Crystal  Space group  Case  lab value  Theory  Remark  Calculated electronic band gap [eV]
TiBaSe3  P3m1, No. 156  under +1.5% shear between [0001] and [11-20]  unstrained TiBaSe3 (P31c): band gap = 0.2 eV (lowest absorption edge in polarised infrared transmission)  PBE0  -  1.9
C10H8Cl2CuI2N2  P-1, No. 2  uniaxial strain ∥ [100]: +0.5%  -  r2SCAN+D3(BJ)  -  1.2
Sc2Ni9Ga  P4/mmm  -1.2% biaxial strain in the (001) plane  -  HSEsol  -  0.0
C20H8S2  P2_1/c, No. 14  -  -  HSE06+D3  -  2.7
ordered LiHf0.5Zr1.5N3  Cm, No. 8  at p = 2 GPa  -  HSE06 hybrid DFT  -  2.8
Pd5Ti3  P4/mmm, No. 123  at p = 20 GPa  -  vdW-DF3-opt1  -  0.0
TiCdBaSe4  P2_1/m, No. 11  -  -  M06-2X  -  4.7
Pd2W3  I4/mmm, No. 139  +3% (110) biaxial strain, out-of-plane dimension fixed  -  r2SCAN meta-GGA  -  0.0
Mo3Sb  Pm-3n, No. 223  -  -  DFT-LDA  -  0.0
ordered La3In0.5Ga0.5  P-6m2, No. 187  at p = 1 GPa  -  r2SCAN meta-GGA  -  0.0
CuOF  C2/m, No. 12  with the lattice vectors of AgOF  -  BEEF-vdW  doubtful: the gap is so narrow that the bands may be crossed or inverted  0.1
IrNb  P4/mmm, No. 123  uniaxial strain ∥ [001]: +2%  unstrained IrNb (phase not stated): band gap = 0 eV (a metal, no gap)  GW (G0W0@PBEsol)  -  0.0
Fe4CoPd2Ni  I4/mmm  +1.2% biaxial strain in the (001) plane  -  r2SCAN meta-GGA  -  0.0
In6AgZnAu4Y4La2  Imm2, No. 44  -  -  HSE06 hybrid DFT  -  0.0
In3ZnAsTe4  P1, No. 1  50% unlike-species pairs, P1 ordering  -  GW (G0W0@r2SCAN)  -  1.5
Cd3Sr2BaO6  C2, No. 5  -  -  HSE06 hybrid DFT  -  2.8
Co2PtSc  P4/mmm, No. 123  magnetic configuration: parallel  -  HSE06 hybrid DFT  -  0.0
Pd2PtFeMn2  P4mm, No. 99  uniaxial strain ∥ [110]: +3%  -  LDA (VWN)  not the ground state  0.0
stannite HgCu2GeS4  -  -  HgCu2GeS4 (high-temperature orthorhombic, Pmn21): band gap = 1.6 eV  HSE12+SOC  -  1.6
ZrBi2CaO6  R3, No. 146  at p = 8 GPa  -  HSE06 hybrid DFT  -  4.3
In3PSb2  Cm, No. 8  -  -  r2SCAN meta-GGA  -  0.0
Zn3Hg2MgTe6  P3m1, No. 156  -3.6% (10-10) biaxial strain, out-of-plane dimension fixed  -  HSEsol  -  1.2
BiCu3Se4  I-42m, No. 121  -  -  r2SCAN meta-GGA  -  0.0
Mo2Ta  Fd-3m, No. 227  -  -  BLYP  -  0.0